Computed values

At the GFN1-xTB (tight binding) level, AlB₄N₅ (I4̄m2) (remark: doubtful) shows a directionally averaged hole effective mass (harmonic mean) of 1.921 m_0.
According to EAM (force field), CoPt₂Pd₂ (I4mm) has a bulk modulus B of 249 GPa.
In experiments on InSb (F-43m), the volume is 33.85 Å³/atom (diffraction). According to optB86b-vdW, InSb (R-3m) has an average volume per atom of 28 A^3/atom.
At the PET-MAD-S 1.6 (machine-learned potential) level, Zr3Ge3N8 (R-3m) shows an average volume per atom of 12 A^3/atom.
At the DFT (LDA) level, Al3InAs4 (P-43m) (at 1.5 GPa) shows an average volume per atom of 23 A^3/atom.
At the SevenNet-0 (machine-learned potential) level, Sr₂Cu₂SiGe (P6̄m2) shows a single-crystal elastic constant C44 of 17.65 GPa, a VRH Poisson's ratio of 0.351, a longitudinal sound speed in the polycrystalline material of 3.899 km/s, a polycrystalline shear wave velocity of 1.866 km/s and a θ_D from the mean sound velocity of 218.8 K.
At the DFT (LDA) level, VCo3Al2 (P4/mmm) (-1.2% uniaxial strain along [001]) shows a density of states within about 0.2 eV of the Fermi energy of 1.127 states/eV per atom, a spin polarization near E_F of 25.33 % and a largest local spin magnetic moment μ_spin of 0.406 μB.
According to DFT (r2SCAN), TiNiCuAl (F4̄3m) has a formation energy from the elements of -0.5 eV atom⁻¹.
At the DFT (PBEsol) level, Nb₄C₃ (C2/m) shows an average volume per atom of 12 A^3/atom.
At the rigid-ion Morse (force field) level, Sr₂Sc₂O₅ (P4/mmm) shows an average volume per atom of 15 A^3/atom.
At the PET-OMAD-S (machine-learned potential) level, BaAg₂SiSe₄ (I4̄2m) (+0.5% (001) biaxial strain) shows a strain-induced change in total energy of 0.295 meV atom⁻¹ and a mean in-plane normal stress in the tension-positive convention of 0.373 GPa.
According to PBEsol+DMFT, FeRh3Al2 (P4/mmm) (-3% uniaxial strain along [100]) has a calculated electronic band gap of 0.0 eV.
According to AFQMC, MgHgO₂ (C2/c) has a cohesive energy of 3.538 eV atom⁻¹.
At the DFT (PBEsol) level, Ca₂MoSeO₈ (I4̄) shows a static k value of 11.
According to Stillinger-Weber (force field), Cd₅STe₄ (I4̄) (remark: without LO-TO splitting) has a top zone-centre optical mode of 335 cm^-1.
Experimentally, unstrained AgInSe2 (I-42d) has a highest zone-centre phonon of 219 cm⁻¹ (single crystal, polarised far-infrared reflectivity at room temperature). According to hybrid DFT (HSE06), chalcopyrite AgInSe₂ (I4̄2d) (+1% (110) biaxial strain) (remark: without LO-TO splitting) has a top zone-centre optical mode of 206 cm^-1.